First-principles data

Task: estimate the DFT-PBEsol result for Au4AgPdSn2 [R3m] (on the lattice of Ni4AgPdSn2).
Answer: calculated VBM–CBM gap 0.00 eV

Task: estimate the PBE0+D3(BJ)-ATM result for ScInN<sub>2</sub> [#227].
Answer: calculated VBM–CBM gap 3.39 eV

Task: estimate the HSE06@PBE result for MgZnO<sub>2</sub> [#156].
Answer: calculated VBM–CBM gap 3.30 eV
When Mg0.5Zn0.5O (alloy) is measured, the band gap is 4.5 eV (film, metastable solid solution).

Q: What does LAK give for PbSrHf<sub>2</sub>O<sub>6</sub> [#187] (in the unit cell of PbSrPt<sub>2</sub>O<sub>6</sub>)?
A: The calculated VBM–CBM gap is 3.08 eV.

Q: What does SCAN give for L12 NbCo3 [Pm-3m] (-3% biaxial strain in the (001) plane)?
A: The calculated VBM–CBM gap is 0.00 eV.

Task: estimate the DFT (LDA) result for ZrMo2N3 [P6322] (+2.4% biaxial strain in the (11-20) plane).
Answer: calculated VBM–CBM gap 0.00 eV

Task: estimate the DFT-r2SCAN result for GeSi<sub>3</sub>O<sub>8</sub> [#71] (under biaxial strain of -0.75% in the (001) plane).
Answer: calculated VBM–CBM gap 4.81 eV

Q: What does DFT-r2SCAN give for Ba2BiTaO6 [R-3] (-3% biaxial strain in the (0001) plane)?
A: The calculated VBM–CBM gap is 2.77 eV.
As measured, Ba2BiTaO6 (R-3) has a band gap of 3.2 eV (film, 40 nm, optical absorption).

Q: What does DFT-HSE06 give for Zr<sub>2</sub>S<sub>2</sub>TeSe [#156]?
A: The calculated VBM–CBM gap is 0.00 eV.

Task: estimate the HSE06@PBE result for BaSrMg<sub>4</sub>Bi<sub>4</sub> [#164] (uniaxial strain ∥ [1-100]: -1.2%).
Answer: calculated VBM–CBM gap 0.97 eV

Task: estimate the GW (G0W0@PBE) result for Pb<sub>2</sub>BiTaO<sub>6</sub> [#148].
Answer: calculated VBM–CBM gap 2.23 eV

Task: estimate the HSE06@PBE result for a freestanding sheet of PtSe<sub>2</sub> (in the unit cell of PtS<sub>2</sub>).
Answer: calculated VBM–CBM gap 1.51 eV

Task: estimate the DFT-HSE06 result for CsLuTi<sub>2</sub>O<sub>6</sub> [#38] (pressurized to 1.5 GPa).
Answer: calculated VBM–CBM gap 3.90 eV

Q: What does HSEsol give for SrAl<sub>2</sub>HfO<sub>6</sub> [#123] (in the unit cell of BaAl<sub>2</sub>HfO<sub>6</sub>)?
A: The calculated VBM–CBM gap is 3.42 eV.

Q: What does DFT-PBE give for Y<sub>2</sub>O<sub>3</sub> [#114]?
A: The calculated VBM–CBM gap is 3.47 eV.
In experiments on Y2O3 (Ia-3), the band gap is 5.6 eV (approximate value).

Task: estimate the DFT-PBE result for Mo<sub>3</sub>RuNi<sub>2</sub>Si<sub>3</sub> [#156] (under biaxial strain of +0.5% in the (0001) plane).
Answer: calculated VBM–CBM gap 0.00 eV

Task: estimate the DFT-PBE result for VWO<sub>5</sub> [#31] (remark: doubtful: the gap is so narrow that the bands may be crossed or inverted).
Answer: calculated VBM–CBM gap 0.04 eV

Task: estimate the DFT (LDA) result for Mg3GeO4 [Cm].
Answer: calculated VBM–CBM gap 2.02 eV

Q: What does DFT (LDA) give for Cu9CeMg2 [P63/mmc] (biaxially strained by -3% in the (11-20) plane)?
A: The calculated VBM–CBM gap is 0.00 eV.
Experiment gives unstrained Cu9CeMg2 (P63/mmc) a band gap of 0 eV (a metal, no gap).

Task: estimate the HSE06@PBE result for GeSiO<sub>4</sub> [#113].
Answer: calculated VBM–CBM gap 4.82 eV

Q: What does HSE06@PBE give for BaSrZr2O6 [Imm2]?
A: The calculated VBM–CBM gap is 5.42 eV.

Q: What does rSCAN give for brucite-type H<sub>2</sub>NiO<sub>2</sub> (pressurized to 2 GPa)?
A: The calculated VBM–CBM gap is 2.48 eV.
Experimentally, H2NiO2 (P-3m1) has an optical gap of 3.7 eV (approximate, p-type, discharged electrode material, optical absorption).

Q: What does DFT (LDA) give for CoNiO<sub>3</sub> [#148] (under biaxial strain of -4.5% in the (0001) plane)?
A: The calculated VBM–CBM gap is 0.00 eV.

Q: What does DFT-HSE06 give for Si<sub>4</sub>Ge<sub>3</sub>Sn [#6] (under biaxial strain of -1% in the (001) plane)?
A: The calculated VBM–CBM gap is 0.39 eV.

Q: What does LAK give for TaCr<sub>4</sub>C<sub>5</sub> [#166] (NM calculation)?
A: The calculated VBM–CBM gap is 0.00 eV.

Q: What does DFT-r2SCAN give for a freestanding sheet of Mo<sub>2</sub>S<sub>3</sub>Se (uniaxial strain of -0.75% parallel to the shortest primitive vector)?
A: The calculated VBM–CBM gap is 1.71 eV.

Q: What does DFT-PBE give for Ga2B3N4P [Imm2]?
A: The calculated VBM–CBM gap is 0.99 eV.

Q: What does PBE+D3(BJ) give for Ga2TeSe [R3m]?
A: The calculated VBM–CBM gap is 0.30 eV.
When GaTe0.5Se0.5 (alloy, monoclinic, C2/m) is measured, the band gap is 1.8 eV (nanostructure, photoluminescence).

Task: estimate the DFT-PBE result for 2H-InCuO<sub>2</sub> [#194] (pressurized to 3 GPa).
Answer: calculated VBM–CBM gap 0.31 eV

Task: estimate the HSE06@PBE result for AlBN<sub>2</sub> [#160].
Answer: calculated VBM–CBM gap 4.47 eV

Task: estimate the DFT-HSE06 result for K<sub>2</sub>HgTiTe<sub>4</sub> [#121] ((001) plane strained biaxially by -4.5%, remaining dimensions unchanged).
Answer: calculated VBM–CBM gap 1.92 eV

Task: estimate the DFT-HSE06 result for 6H-SiC (P63mc starting geometry (form 2)).
Answer: calculated VBM–CBM gap 2.97 eV
As measured, it has a band gap of 2.86 eV (6H, 300 K).